DFT results

tetragonal TaAlBa2O6 in P4/mmm, neutral missing Al atom (v_Al), 40-site supercell, all Δμ = 0 relative to the elemental phases by revPBE (remark: doubtful: it includes the strain energy of another functional's geometry) → E_f 9.96 eV
orthorhombic NbRuO4 in Cmmm by GGA-PBEsol → enthalpy of formation -1.89 eV/atom
Mn2As in P4/nmm, (100) surface, 8.9 Å film by WC → net magnetization 1.79 μB/atom
monoclinic BeGeAsP in Pm, neutral missing P atom (v_P) (next to 3 Be and 1 Ge), 32-site supercell, all Δμ = 0 relative to the elemental phases by GGA-PBE → E_f 1.90 eV
W4Se5Te3 in Cm, neutral W vacancy (site 4 of 4), 24-atom cell by DFT-LDA → calculated energy separation between the highest filled and lowest empty states 0.000 eV
orthorhombic ReMoS4 in Pmmn, 2D sheet, thickness 1 layer by r²SCAN → E_vac − E_F 4.63 eV
cotunnite-type SrH2 in Pnma by r²SCAN → unit-cell edge length a 6.349 Å, cell length b 3.843 Å, unit cell dimension c 7.305 Å; vs observed: a = 6.382, b = 3.874, c = 7.322 Å (powder X-ray diffraction, on the paper's own axes)
PtCuAsS2 in Cmc21, neutral S vacancy (next to 2 Cu and 2 Pt), 30-atom cell, from the pure elements by GGA-PBEsol → E_f 2.18 eV
scheelite-type ReAgO4, (001) face, 5.7 Å thick film by GGA-PBEsol → electron affinity 5.29 eV
rhombohedral ordered K0.5Na0.5I in R-3m by PET-OMat-S (machine-learned potential) → frequency of the lowest Γ-point optical mode (negative values denote imaginary frequencies) 46.21 cm^-1
orthorhombic NbLaPb2S5O in Pmm2 by MACE-MPA-0 (machine-learned potential) → mean atomic volume 26.9 Å³/atom
TiGa3 in Pm-3m, neutral Ga-on-Ti antisite, 32-atom cell by r²SCAN → mean radial displacement of the defect's first coordination shell (positive outward) -0.009 Å, maximum host-atom displacement Δr_max 0.009 Å
Hf3ZrSe7Te, sheet by GGA-PBEsol → enthalpy of formation -1.25 eV/atom
TeSe3 in Im-3m by GGA-PBEsol → electronic density of states near the Fermi level (within about 0.4 eV) 0.549 states/eV per atom
tetragonal ordered Si2.5Ge0.5N4 in I-4 by GGA-PBEsol → highest zone-center phonon frequency of the computed cell 934.8 cm^-1, E_mix (ref. Si3N4 and Ge3N4, both I-43d) 3.617 meV/atom
wurtzite GaP, (10-10) face, 6.6 Å thick film by GGA-PBE → calculated electronic band gap 1.51 eV; vs observed: GaP (P63mc): band gap = 2.19 eV (nanostructure, film, 10 K, photoluminescence excitation)